Calculated properties

According to SOGGA11, Sc<sub>4</sub>NiIn<sub>3</sub> [#123] (collinear AFM, moments changing sign from one (110) plane to the next) has a volume per atom of 22.2 Å³ per atom.
According to DFT (PBEsol), Ni<sub>3</sub>AuCu<sub>2</sub>Sn<sub>2</sub> [#38] has a calculated energy gap of 0.00 eV.
According to HLE17, Pb<sub>3</sub>Sb<sub>2</sub>O<sub>8</sub> [#12] (-3% (001) biaxial strain) has a calculated min. direct gap of 2.510 eV.
According to DFT (r2SCAN), Rb<sub>4</sub>CdAs<sub>2</sub> [#166] has an incompressibility of 14 GPa.
According to mTASK, Ti5WMn4 [P4/mmm] (at 4 GPa) has a density of states within about 0.2 eV of the Fermi energy of 0.993 states/eV per atom.
According to DFT (PBEsol), InGaAl6As8 [Cm] has a volume per atom of 23.5 Å³ per atom.
According to hybrid DFT (HSE06), Eu<sub>4</sub>Sb<sub>2</sub>O [#139] has a maximum site-projected spin moment of 6.732 μB.
At the DFT (r2SCAN) level, TiPdGe [#62] (under 10 GPa) shows an a of 6.259 Å, a lattice constant b of 3.781 Å, a c of 7.447 Å, a ρ of 8.554 g/cm³, an average nearest-neighbor distance of 2.480 Å and a minimum distance from Ge to its nearest neighbors of 2.418 Å. Measurements on TiPdGe (Pnma) find a = 6.371, b = 3.857, c = 7.537 Å (X-ray diffraction, on the paper's own axes).
According to rev-vdW-DF2, manganese thiophosphate [#12] has a maximum site-projected spin moment of 4.156 μB. In experiments on it, the ordered moment is 4.43 μB (monoclinic layered, antiferromagnetic, for Mn, neutron powder diffraction).
According to DFT (PBEsol), Sc<sub>2</sub>IrCu [#225] has a density of states within about 0.2 eV of the Fermi energy of 0.587 states/eV per atom, an average band velocity magnitude at E<sub>F</sub> of 4.842 10⁵ m/s, a Voigt–Reuss–Hill shear modulus of 48.71 GPa, an isotropic Young's modulus in the Voigt–Reuss–Hill (VRH) scheme of 130.7 GPa, a stiffness matrix element C11 of 179.7 GPa and a stiffness matrix element C12 of 116.9 GPa.
At the DFT (PBEsol) level, MnFe<sub>3</sub>PtPd [#25] (remark: doubtful) shows a net magnetic moment μ of 0.95 Bohr magnetons per atom.
At the optB88-vdW level, Hf<sub>3</sub>Co<sub>8</sub>Cu [#160] shows a net magnetic moment μ of 0.42 Bohr magnetons per atom.